DFT results

β-titanium by optB86b-vdW -> density of states within about 0.2 eV of the Fermi energy 2.203 states/eV per atom, mean Fermi speed 3.064 10⁵ m/s
SrPbTi2O6 (I-42m, tetragonal), +0.75% biaxial strain in the (110) plane by SevenNet-0 (machine-learned potential) -> strain energy -5.057 meV atom⁻¹, mean in-plane stress (negative in compression) -0.398 GPa
Ni3Au2Cd3 (Pmmm, orthorhombic), +0.8% biaxial strain in the (001) plane by DFT (PBE) -> atomic volume 16 Å³/atom
pre-perovskite lead(II) titanate (I4/m, tetragonal), +2% biaxial strain in the (110) plane, other dimensions held by SevenNet-0 (machine-learned potential) -> strain energy 5.464 meV atom⁻¹, mean in-plane stress (negative in compression) 2.655 GPa
Al4PAs3 (Amm2), +2.25% biaxial strain in the (001) plane, other dimensions held by GFN1-xTB (tight binding) -> strain energy 9.488 meV atom⁻¹, mean in-plane stress (negative in compression) 2.979 GPa
ZrSn3S8 (R-3m), -0.8% uniaxial strain along [0001] by DFT (PBE) -> harmonic average of the effective mass of holes over crystal directions 1.054 m_0, strain energy 0.338 meV atom⁻¹, uniaxial stress (tension positive) -0.551 GPa
PbSnO2, two-dimensional (2D) nanosheet, -1.5% uniaxial strain along a shortest lattice vector by revPBE -> theoretical energy band gap 2.3 eV
ordered Cd0.8Hg0.2Te (I-4, tetragonal), +2% biaxial strain in the (001) plane by r2SCAN+rVV10 -> strain energy 3.109 meV atom⁻¹, mean in-plane stress (negative in compression) 0.707 GPa
Co2IrNiAs2 (P-62m, hexagonal), +2% biaxial strain in the (0001) plane by MACE-MPA-0 (machine-learned potential) (remark: doubtful: it relaxed to a cell whose proportions differ from the given one's by over 8%) -> atomic volume 13 Å³/atom
TmMn12Fe (Fm-3c, cubic) by DFT (PBE) -> a 11.08 Å
Au3Ga3S2Se4, sheet by DFT (PBEsol) (remark: doubtful) -> electron work function 4.9 eV
FeCoSi (Pnma) by DFT (PBE) -> a 4.874 Å, b-axis length 3.783 Å, c 7.143 Å; vs measured: a = 4.942, b = 3.776, c = 7.172 Å (powder, Guinier X-ray diffraction, on the paper's own axes)